Simulation summary

Zn2Ge2AsP3 [C2] by DFT-r2SCAN => ΔH$_f$ -0.27 eV atom⁻¹
monoclinic Zn$_{16}$Si$_7$CO$_{40}$ [Cm, No. 8], (22-1) slab by DFT-r2SCAN => surface energy per unit area 0.71 J m-2
tetragonal BTON [P4/mmm, No. 123], (001) slab by r2SCAN+rVV10 (remark: may be polar) => surface energy per unit area 1.50 J m-2
monoclinic MgZn$_2$Te$_3$ [Cc, No. 9] by DFT-r2SCAN => mass per unit volume 4.92 g cm⁻³, energy above the convex hull of competing phases 13 meV/atom, cohesive energy of the solid 2.63 eV atom⁻¹
Ag2HgGeSe2S2 [C2], (100) surface by r2SCAN+rVV10 => ionization potential (IP) 5.29 eV
hexagonal Zr$_5$RuSb$_3$ [P6$_3$/mcm, No. 193] by DFT-PBEsol => calculated energy gap 0.00 eV
alpha-praseodymium metaborate by DFT-r2SCAN => atomic volume 10.3 Å^3/atom [experiment: volume = 10.23 Å³/atom (diffraction)]
tetragonal Ba$_4$Zr$_3$O$_{10}$ [I4/mmm, No. 139], (001) slab by DFT-r2SCAN => E$_{vac}$ − E$_{CBM}$ (semilocal DFT) 0.35 eV, semi-local DFT ionization potential (IP) 4.08 eV
tetragonal Cd$_4$Zn$_{11}$TiSe$_{16}$ [I-42m, No. 121] by DFT-r2SCAN => atomic volume 24.4 Å^3/atom
tetragonal GaAlSb$_2$ [P-4m2, No. 115] by DFT-HSE06 => calculated E$_g$^dir 1.22 eV, calculated E$_g$^SOC 0.84 eV
tetragonal LiCu$_{15}$P$_{16}$N$_{32}$ [I-4, No. 82] by r2SCANh => atomic volume 9.5 Å^3/atom
monoclinic Zr$_6$As$_2$O [C2/m, No. 12], (20-1) slab by DFT-r2SCAN => vacuum work function 3.44 eV